| compound | space group | system | theory | result | experiment |
|---|---|---|---|---|---|
| senarmontite (Sb2O3) | - | - | r²SCAN+rVV10 | ΔHf -1.45 eV atom⁻¹ | formation enthalpy -1440 kJ/mol for Sb4O6 (cubic, single crystal, 298 K) |
| GdAg2 | I4/mmm | - | BEEF-vdW | Gd spin magnetic moment ms 6.97 μ_B | - |
| MnIrSn | F-43m | - | rVV10 | Mn spin magnetic moment ms 3.46 μ_B | - |
| Li2SiO3 | Cmc2_1 | with r2SCAN cell and atomic positions | LC-ωPBE | calculated minimum direct band gap 13.22 eV | - |
| Cr2(SO4)3 | R-3 | - | r²SCAN | cell volume per atom 12.4 Å³ per atom | volume 12.30 Å³/atom (diffraction) |
| gamma-CuI | - | - | vdW-DF3-opt2 | longitudinal sound speed cl 3.29 km/s; vT 1.57 km/s; Debye temperature TD 172 K | longitudinal speed of sound 2.797 km/s (zincblende, single crystal, 300 K, Hill average of single-crystal constants, ultrasonic pulse), Debye temperature 180 K |
| CaTiSiO5 | C2/c | - | PBE+D3 | ΔHf -3.11 eV atom⁻¹ | CaTiSiO5 (sphene): formation enthalpy -2603.3 kJ/mol (298 K) |
| 2H-WSe2 | - | - | vdW-DF2 | cell volume per atom 23.4 Å³ per atom | volume 20.26 Å³/atom (diffraction) |